DFT results

| Compound | Space group | Theory | Calculated band gap E_g [eV] | measured |
|---|---|---|---|---|
| Zn3HgCdS5 | R3m, rhombohedral | HSE06 hybrid DFT | 1.89 | - |
| Be3N2 | P63/mmc, hexagonal | r²SCAN50 | 7.66 | Be3N2 (Ia-3): band gap 3.8 eV (film, ellipsometry) |
| MgCa2PAs | Cmc21, orthorhombic | DD-RSH-CAM | 2.29 | - |
| NiMo3 | Cmmm, orthorhombic | HSE06 hybrid DFT | 0.00 | - |